DFT results

Hf1 Mg1 Sc14 in P4/mmm by HSEsol => DOS within ~0.4 eV of E_F 1.215 states/eV per atom
LaScPt2O8 in P-1 by SevenNet-l3i5 (machine-learned potential) (remark: doubtful: it relaxed to a cell whose proportions differ from the given one's by over 8%) => cell volume per atom 14.2 Å3/atom
Cu2 Ru1 Sc8 in C2/m, (110) facet, 8.9 Å film by DFT-PBEsol => DOS within ~0.2 eV of E_F 1.197 states/eV per atom
Al4 Co3 in R3m, (11-20) facet, 6.8 Å film by WC => DOS within ~0.2 eV of E_F 0.826 states/eV per atom, spin polarization P close to the Fermi level -43.44 %, maximum site-projected spin moment 1.536 Bohr magnetons
Li2SnS3 in Cc by DFT-PBEsol => cell volume per atom 21.8 Å3/atom [expt.: Li2SnS3 (C2/c): volume 18.06 Å³/atom (296 K, diffraction)]
Co3 Fe3 Mn1 in R3m by MACE-MPA-0 (machine-learned potential) => cell volume per atom 11.2 Å3/atom
Ge1 Ir1 La2, (100) slab, about 11 Å thick (on the ordered crystal's own axes) by DFT-HSE06 => DOS within ~0.2 eV of E_F 0.580 states/eV per atom
ordered In0.125Al0.875As in R3m, substitutional Zn on the Al site (site 2 of 7), 1 in 21 by OFR2 (remark: doubtful: it includes the strain energy of another functional's geometry) => energy of substitution 1.13 eV
Pb2 Pd1 in I4/mcm by DFT (LDA) => cell volume per atom 22.3 Å3/atom [expt.: volume 22.95 Å³/atom (diffraction)]
Br2 Co1 Cr1 Te2 in P-1 by rVV10 => average distance from Cr to its 6 nearest neighbors 2.658 Å
K2 Pt1 in Fm-3m, (110) facet, 10.6 Å film by DFT-r2SCAN => γ_surf 0.28 J/m²
Cu1 P1 Y1 in I4_1md by mTASK => DOS within ~0.2 eV of E_F 0.334 states/eV per atom
barium stannate in I4/mcm, substitutional N on the O site (site 2 of 2), 1 in 18 by DFT-HSE06 => calculated max. energy gap near E_F 1.926 eV, calculated HOMO-LUMO energy gap ΔE_HL 1.926 eV, total magnetization of the cell 1 Bohr magnetons, maximum site-projected spin moment 0.585 Bohr magnetons [expt.: undoped BaSnO3 (perovskite, Pm-3m): band gap 3.0 eV (approximate)]
HfSnO4, (001) film, about 10 Å thick (on the ordered crystal's own axes), with S for the outermost O by DFT-PBEsol => electron affinity χ 5.67 eV
Al6 Ca1 Pd4 in P-6m2 by DFT-r2SCAN => DOS within ~0.4 eV of E_F 0.327 states/eV per atom
C4 Si1 Ti2 W1 in Pm, neutral missing C atom (next to 2 Si and 2 W), 32-atom cell, from the pure elements by r2SCAN+SOC (remark: doubtful: it includes the strain energy of another functional's geometry) => formation energy E_f 1.77 eV